First-principles data

MACE-MPA-0 (machine-learned potential) gives tetragonal NaBaZrBiO6 (P4/nmm) (under uniaxial strain of -1% in the [110] direction) a volume per atom of 15 Å³/atom.

PET-MAD-S 1.6+D3(BJ) (machine-learned potential) predicts that trigonal ordered Ge0.2Si0.8C (P3m1) (+1% (0001) biaxial strain) has a volume per atom of 11 Å³/atom.

PET-OMat-S (machine-learned potential) gives Fe2PtNi5 (Pmmm) a lowest optical-branch frequency at the BZ center (negative for an imaginary mode) of 116.6 cm^-1.

In the lab, HfN (Fm-3m) shows a volume of 11.53 Å³/atom (diffraction). GGA-PBE gives B3 hafnium(III) nitride a volume per atom of 15 Å³/atom.

GFN1-xTB (tight binding) gives a sheet of ZrS2 a calculated band gap of 1.1 eV.

r²SCAN predicts that orthorhombic PbBiFeTiO6 (Imm2) (+2% (001) biaxial strain) (remark: doubtful) has a hole effective mass (harmonic mean over directions) of 0.566 m₀.

PBE+D3(BJ) predicts that CaMgNH (I41md) (-0.75% biaxial strain in the (100) plane) has a strain energy of 0.836 meV/atom and a mean in-plane normal stress in the tension-positive convention of -1.265 GPa.

GGA-PBE predicts that orthorhombic NaY2CuS4 (Cmcm) (remark: doubtful: it includes the strain energy of another functional's geometry) has a ΔHf of -1.6 eV/atom.

CHGNet 0.3.0 (machine-learned potential) predicts that Pb3HgSnS5 (I4mm) (at 2 GPa) has a volume per atom of 25 Å³/atom.

GGA-PBEsol predicts that beta-lithium aluminide (Fd-3m) (remark: without LO-TO splitting) has a highest Γ-point phonon frequency of 370 cm^-1.

GGA-PBE predicts that Sb2Se8I (I422) has a theoretical density of 4.994 g/cm³, an average nearest-neighbor distance ⟨dNN⟩ of 2.578 Å, a cell parameter a of 9.233 Å, a unit cell dimension c of 15.63 Å and a mean Sb-site bond distance (CN = 8) of 3.022 Å.

WC predicts that Pd3Cu (Cmmm) has a calculated band gap of 0.0 eV.

Measurements on SiO2 (amorphous) find an electron mass of 0.5 m_e (film, tunnelling effective mass, thermally grown thin oxide, Fowler-Nordheim tunnelling). r²SCAN gives SiO2 (Imma) (+1.6% biaxial strain in the (100) plane, other dimensions held) an electron band mass of 0.61 m₀.

r²SCAN predicts that rhombohedral LiNaClBr (R3m) (-1.5% (0001) biaxial strain) has an average ε∞ of 2.767.

GFN1-xTB (tight binding) predicts that monoclinic ordered InP0.75As0.25 (Cm) has a lowest optical-branch frequency at the BZ center (negative for an imaginary mode) of 32.91 cm^-1.

vdW-DF predicts that Ni4CuSn5 (P4/m) has a volume per atom of 19 Å³/atom.

LDA gives monoclinic SnGe2O6 (C2) (-1% (010) biaxial strain) (remark: doubtful: it relaxed to a cell whose proportions differ from the given one's by over 8%) an electron band mass of 0.33 m₀.

GGA-PBE gives monoclinic Zn2GaAl3O8 (Cm) a cell parameter a of 17.35 Å, a lattice parameter b of 3.118 Å, a unit cell dimension c of 5.402 Å, a theoretical density of 4.678 g/cm³, an average nearest-neighbor distance ⟨dNN⟩ of 1.923 Å and a ∠(a, c) of the conventional cell of 95.95 degrees.

PBE+U gives orthorhombic BaSrZr2O6 (Amm2) (remark: doubtful) a hole effective mass (harmonic mean over directions) of 1.323 m₀.

PET-OMat-S (machine-learned potential) predicts that tetragonal MoNi (P4/mmm) has a lowest optical-branch frequency at the BZ center (negative for an imaginary mode) of 176.2 cm^-1.

MACE-MPA-0 (machine-learned potential) gives trigonal Ru2Ni5Ge2Si2 (P3m1) a bulk elastic modulus of 168 GPa.

RPBE gives monoclinic Mn2SiWO7 (Cm) a magnetization M of 0.9 μ_B/atom.

PET-OMat-S (machine-learned potential) gives trigonal ordered Cd0.875Mg0.125Se (P3m1) a ΔHf of -0.7 eV/atom.

GGA-PBEsol predicts that tetragonal IrCo2Pt (I-4m2) (-0.5% (100) biaxial strain) has a volume per atom of 12 Å³/atom.

HSE06@PBE gives orthorhombic Ge2CO6 (C222) a calculated smallest valence-to-conduction band gap at the same k-point of 5.169 eV.

GLLB-SC predicts that trigonal ZrSi7C8 (P3m1) has a calculated band gap of 1.5 eV.

PBE+D3(BJ) gives rhombohedral zinc silicon nitride (R3m) a lowest optical-branch frequency at the BZ center (negative for an imaginary mode) of 163.8 cm^-1.

GGA-PBEsol gives orthorhombic Hg2MgSTe2 (Imm2) (under uniaxial strain of +2% in the [100] direction) a volume per atom of 31 Å³/atom.

In experiments on Mo (Im-3m), the volume is 15.57 Å³/atom (diffraction). r²SCAN predicts that Mo (Im-3m) has a volume per atom of 16 Å³/atom.

LDA predicts that cubic ZrW2 (Fd-3m) has a mean density of states in a window of roughly ±0.2 eV centred on EF of 0.482 states/eV per atom.

PBE+D3(BJ) predicts that Bi6S2Se3Te4 (Cm) has a mean Bi-site bond distance (CN = 6) of 3.012 Å.

optB86b-vdW predicts that hexagonal Ge2SiC (P-6m2) has a volume per atom of 22 Å³/atom.